Simulation summary

* Pb$_2$LaNbO$_6$ in C2/m, (010) in-plane biaxial strain of +0.5%: DFT-PBE electron band mass 0.37 mₑ
* Na$_3$H$_6$TaO$_7$ in R3, (0001) in-plane biaxial strain of +0.8%: DFT-PBE length of lattice vector a 8.820 Å, c lattice constant 7.912 Å, mass density 3.439 g/cc, avg. NN distance r$_{NN}$ 1.469 Å, minimum first-shell distance around Na 2.364 Å, maximum distance from Na to its first-shell neighbors 2.556 Å
* Ge$_2$Sb$_2$Se$_2$Te$_3$ in Cm, +1.5% [100] uniaxial strain: DFT-r2SCAN mean atomic volume 31 Å³/atom
* Pt4Tl2Bi3Br3, sheet: RPBE (remark: doubtful) valence band maximum below the vacuum level 4.8 eV
* VMnP in P4/nmm: DFT-PBEsol density of states within about 0.2 eV of the Fermi energy 0.795 states/eV per atom, degree of spin polarisation around E$_F$ -28.12 %, largest local magnetic moment (spin contribution) 1.459 Bohr magnetons
* Ba$_2$ZrSnO$_6$ in P4/mmm, in the Ba$_2$TiSnO$_6$ lattice: DFT-PBEsol theoretical E$_{gap}$ 4.2 eV [lab value: unstrained BaZr0.5Sn0.5O3 (alloy, Pm-3m): band gap 4.2 eV (UV-vis diffuse reflectance at room temperature)]
* rock-salt SrS in Fm-3m, at 1.5 GPa: GW (G₀W₀@PBE) theoretical E$_{gap}$ 3.9 eV [lab value: SrS (Fm-3m) at ambient pressure: band gap 4.1 eV (298 K)]
* hafnium diselenide (HfSe$_2$), atomically thin sheet: DFT-PBEsol valence band maximum below the vacuum level 5.5 eV